Computed values

ordered Zr0.5Ti0.5O2 (space group P-4m2, no. 115)
functional: r2SCAN
calculated minimum vertical band gap: 2.789 eV
experimental value: Zr0.5Ti0.5O2 (alloy, Pbcn): band gap 3.65 eV (diffuse reflectance at room temperature)

Ga2In2PSb3 (space group R3m, no. 160)
functional: r2SCAN
remark: doubtful: it includes the strain energy of another functional's geometry
formation energy from the elements: -0.25 eV atom⁻¹

L11 PtCu (space group R-3m), +1% uniaxial strain along [0001]
functional: LDA
N(E) within ~0.2 eV of EF: 0.391 states/eV per atom
avg. Fermi velocity vF: 7.990 10⁵ m/s
E_strain: 1.337 meV atom⁻¹
uniaxial normal stress (compression negative): 3.192 GPa

PbCoTh (space group P-62m, no. 189)
functional: r²SCAN+rVV10
volume: 21.6 A^3/atom

TiZrSr2O6 (space group Amm2, no. 38)
functional: PBEsol
formation energy from the elements: -3.31 eV atom⁻¹

SnHfO4 (space group P-4m2, no. 115)
functional: PW91
calculated minimum vertical band gap: 2.112 eV

ordered CoGe0.25Si0.75 (space group R3, no. 146), at 8 GPa
functional: LDA
remark: without LO-TO splitting
maximum zone-center phonon frequency (no LO-TO splitting): 456 cm-1

iron platinum (space group R-3m, no. 166)
functional: r2SCAN
volume: 14.0 A^3/atom
experimental value: FePt (P4/mmm): volume 13.80 Å³/atom (diffraction)

carbon, atomically thin sheet, +0.8% biaxial strain in its plane
functional: SCAN
lowest optical phonon frequency at Γ (imaginary shown as negative): 856.9 cm-1

ZrWSe4 (space group P3m1, no. 156)
functional: HSE06
calculated electronic band gap: 0.00 eV

Ba2NiWO6 (space group Fm-3m), +6.75% shear strain between [110] and [001]
functional: MS2
total magnetic moment per atom: 0.20 μB per atom

rutile hafnium dioxide
functional: LDA
volume: 12.1 A^3/atom
experimental value: HfO2 (P21/c): volume 11.53 Å³/atom (diffraction)